Within PBEsol, Cs3NaAu4 in Pm-3m is found to have a bulk modulus of 11 GPa.

Within PET-OMAD-S (machine-learned potential), Sr$_{2}$Nb$_{2}$O$_{7}$ in #12 (remark: without LO-TO splitting) is found to have an ω$_{max}$(Γ) of 842 cm^-1. In experiments on Sr2Nb2O7 (Cmc21), the highest zone-centre phonon is 864.9 cm⁻¹ (300 K, Raman scattering).

rock-salt CdS was studied in LDA, where its volume per atom equals 19.5 Å³/atom. As measured, CdS (F-43m) has a volume of 24.81 Å³/atom (diffraction).

MgZrAuAg in #216 was studied in HSE06, where its minimum optical phonon frequency ω$_{min}$ at the Γ point (imaginary modes negative) equals 81.88 cm^-1.

CdZnSSe in #8 was studied in HSE06, where its calculated lowest direct band-gap energy E$_{dir}$ equals 2.006 eV. Measurements on Cd0.5Zn0.5S0.5Se0.5 (wurtzite, P63mc) find a band gap of 2.43 eV (film, 300 K, optical transmission).

Within r2SCAN, Sc$_{2}$S$_{2}$Se in #71 is found to have an average electron effective mass of 0.49 m_0.

Within GAM, NaAgC2N2 in R-3m is found to have a low-frequency dielectric constant of 4.5.

Within PET-MAD-S 1.6 (machine-learned potential), α-ThSi2-type LaGe$_{2}$ in #141 is found to have a minimum optical phonon frequency ω$_{min}$ at the Γ point (imaginary modes negative) of -29.83 cm^-1.

double perovskite Sr$_{2}$AlNbO$_{6}$ (under biaxial strain of +1% in the (110) plane) was studied in LDA, where its volume per atom equals 11.6 Å³/atom.

MgGeO$_{3}$ ilmenite was studied in r2SCAN, where its crystallographic density D$_{x}$ equals 4.964 g/cm3, its average distance from each atom to its closest neighbor equals 1.894 Å, its cell parameter a equals 4.943 Å, its lattice constant c equals 13.75 Å and its mean distance d$_{avg}$ of the 3 nearest atoms from the Mg site equals 2.019 Å. When it is measured, the density is 4.97 g/cm³ (ilmenite) and a = 4.937, c = 13.741 Å (298 K, X-ray powder diffraction).

Within MACE-MPA-0 (machine-learned potential), Ta$_{4}$WRu in #123 is found to have a Hill-averaged shear modulus G$_{H}$ of 92.51 GPa, a Hill Young's modulus E$_{H}$ of 250.5 GPa, an elastic stiffness coefficient c$_{11}$ of 426.4 GPa, an elastic stiffness coefficient c$_{12}$ of 226.3 GPa, an elastic stiffness coefficient c$_{13}$ of 212.1 GPa and an elastic stiffness coefficient c$_{33}$ of 420.3 GPa.

Within r2SCAN, KAgSe in #194 is found to have a ΔH$_{f}$ of -0.82 eV atom⁻¹.

Within AM05, rock-salt LiBr in Fm-3m is found to have a volume per atom of 20.8 Å³/atom. Measurements on it find a volume of 20.81 Å³/atom (diffraction).

Within HSE06, BaSn$_{2}$ in #194 is found to have a ΔH$_{f}$ of -0.60 eV atom⁻¹.

Within PBE0, RbNCO in #160 is found to have a calculated VBM–CBM gap of 6.37 eV.

Within HSE06, In$_{2}$NAs in #115 (under biaxial strain of -0.8% in the (001) plane) is found to have a calculated VBM–CBM gap of 0.00 eV.

Within r2SCAN, PdSe2F in C2221 (+3% uniaxial strain along [100]) is found to have a cell parameter a of 6.754 Å, a cell parameter along the b axis of 7.814 Å, a lattice constant c of 5.841 Å, a crystallographic density D$_{x}$ of 6.106 g/cm3, an average distance from each atom to its closest neighbor of 2.224 Å and a min. Se–1NN distance of 2.263 Å.

Within LAK, Ti$_{2}$Au$_{2}$C in #166 (remark: doubtful: it includes the strain energy of another functional's geometry) is found to have a ΔH$_{f}$ of -0.57 eV atom⁻¹.

Within r2SCAN+rVV10, HfWSe$_{2}$Te$_{2}$ in #156 (remark: without LO-TO splitting) is found to have an ω$_{max}$(Γ) of 259 cm^-1.

Within HSE06, RbTl$_{2}$NbSe$_{4}$ in #121 (at p = 2 GPa) is found to have a ΔV/V of -9.146 %.

Within HISS, CdPb$_{4}$SSe$_{4}$ in #119 is found to have a calculated lowest direct band-gap energy E$_{dir}$ of 1.242 eV.

Within PBEsol, K$_{2}$CdSiO$_{4}$ in #82 (remark: without LO-TO splitting) is found to have an ω$_{max}$(Γ) of 856 cm^-1.

YRu$_{2}$GeSi in #107 (under biaxial strain of +2% in the (001) plane) was studied in HSE06, where its minimum optical phonon frequency ω$_{min}$ at the Γ point (imaginary modes negative) equals 124.5 cm^-1.

CeScSi in I4/mmm (-1% biaxial strain in the (001) plane) was studied in HSE06, where its net magnetic moment μ equals 0.64 μB/atom.